zirconium titanate (Pnc2), neutral titanium on the zirconium site, supercell of 24 atoms
functional: PBEsol
mean outward shift of the defect site's first shell of neighbours: -0.092 Å
largest shift of a host atom: 0.154 Å

Pt2GeSi (P21/m), (010) surface, 7.3 Å film
functional: LDA
remark: doubtful: it includes the strain energy of another functional's geometry
surface energy: 1.60 J/m2

BaSnS2 (P21/c), (010) surface, 12.5 Å film
functional: PBE
surface energy: 0.19 J/m2

Ag$_{2}$Ni$_{3}$Sn$_{2}$(001) slab (C2/m), film thickness 10.2 Å
functional: r2SCAN
remark: doubtful: it includes the strain energy of another functional's geometry
surface energy: 1.14 J/m2

C$_{4}$Si$_{3}$Ta (P3m1), neutral vacant tantalum site, 32-atom supercell, elemental reference states
functional: PET-OMat-S (machine-learned potential)
formation energy: 3.07 eV

Co$_{2}$NiSi$_{5}$Ti (Imm2), neutral boron interstitial, 36-atom supercell, elemental reference states
functional: PBEsol
formation energy: 0.92 eV

CGeSn$_{2}$(11$\bar{2}$0) slab (P3m1), film thickness 3.9 Å
functional: PBEsol
remark: doubtful: it includes the strain energy of another functional's geometry
surface energy: 0.46 J/m2

zinc selenide
functional: PBEsol
volume: 22.3 Å³/atom
measured: volume 22.76 Å³/atom (diffraction)